{"compound": "Na3AuSe2", "space_group": "R-3c", "method": "r2SCAN+rVV10", "calculated density [g/cm3]": 4.65, "ΔE vs. competing phases [meV per atom]": -32, "E_coh [eV atom⁻¹]": 3.10}
{"compound": "chalcopyrite zinc germanium diphosphide", "space_group": "I-42d", "method": "r2SCAN", "V/N [Å^3/atom]": 19.9, "experiment": "volume = 20.05 Å³/atom (diffraction)"}
{"compound": "Ti6N", "space_group": "P-31c", "system": "(11-22) face", "method": "r2SCAN", "E_vac − E_F [eV]": 4.05}
{"compound": "AuCu3-type YSn3", "space_group": "Pm-3m", "method": "r2SCAN+rVV10", "shear modulus [GPa]": 20, "Young's modulus E [GPa]": 54}